IrGe (Pnma) by DFT (PBEsol) => mean atomic volume 15.4 Å³ per atom [experiment: volume = 15.37 Å³/atom (diffraction)]
cubic SnCsCl₃ (Pm3̄m) by HSEsol => mean atomic volume 33.6 Å³ per atom [experiment: volume = 33.35 Å³/atom (diffraction)]
Ga₅Ba₄LiSe₁₂ (P4̄2₁c) by DFT (r2SCAN) => mean atomic volume 28.1 Å³ per atom [experiment: volume = 27.35 Å³/atom (93 K, diffraction)]
LuSi (Cmcm) by DFT (PBEsol) => mean atomic volume 19.4 Å³ per atom
monoclinic CrS by DFT (PBEsol) => mean atomic volume 12.9 Å³ per atom [experiment: CrS (P63/mmc): volume = 14.81 Å³/atom (diffraction)]
SbTeI (C2/m) by B3LYP (remark: it relaxed far from the starting structure) => mean atomic volume 58.6 Å³ per atom [experiment: volume = 34.63 Å³/atom (diffraction)]
Cu3Au-type PbPd₃ by r2SCAN+rVV10 => mean atomic volume 16.6 Å³ per atom [experiment: volume = 16.16 Å³/atom (diffraction)]
kagome Sn₂Fe₃ (R3̄m) by vdW-DF3-opt2 => mean atomic volume 15.8 Å³ per atom
hexagonal Pd₂Ge by DFT (PBEsol) => mean atomic volume 14.7 Å³ per atom
Tl₃AsS₄ (Pnma) by MS2 => mean atomic volume 27.9 Å³ per atom [experiment: volume = 27.39 Å³/atom (diffraction)]
delafossite CrCuO₂ by PBE+U => mean atomic volume 11.4 Å³ per atom [experiment: volume = 10.91 Å³/atom (diffraction)]
CsGdZnTe3 (Cmcm) by r2SCAN+D4 => mean atomic volume 36.6 Å³ per atom [experiment: volume = 35.98 Å³/atom (153 K, diffraction)]